(110) ScAuAg surface (space group I4mm, tetragonal), t_film = 12.4 Å; DFT-r2SCAN; mean distance to the nearest neighbour: 2.849 Å; distance between the film's outermost nuclei: 10.02 Å; shortest distance between two atoms: 2.806 Å
MgLaNiAl, (110) slab, roughly 8 angstroms thick, using the ordered phase's crystallographic axes, outermost aluminum atoms replaced by thallium; N12-SX; calculated band gap: 0.00 eV
CsAuTe (space group Pmma); DFT-HSE06; formation energy: -0.81 eV/atom
low cristobalite (SiO2), (001) surface plane, t_film = 10.6 Å; DFT-HSE06; calculated smallest direct gap: 5.533 eV [lab value: bulk SiO2 (P42/mnm): optical gap 8.75 eV (single crystal, 290 K, optical absorption threshold)]